Calculated properties

formula; symmetry; case; functional; result; experiment
Ca2SnO4; Pbam; -; HSE06; volume 13.0 A^3/atom; volume 13.02 Å³/atom (diffraction)
In24IrAs7Se24; Cm, monoclinic; -; r2SCAN+rVV10; formation energy -0.51 eV per atom; -
Th2S3-type Ti2O3; Pnma; -; the study of doping limits (r2SCAN+rVV10, against HSE06's band edges); "n-type doping limit (E_CBM − EF) -0.87 eV; Fermi-level limit for hole doping, measured upward from the top of the valence band -1.35 eV"; -
NbCoRu intermetallic; Imma, orthorhombic; (013) surface plane; r2SCAN; work function 4.57 eV; -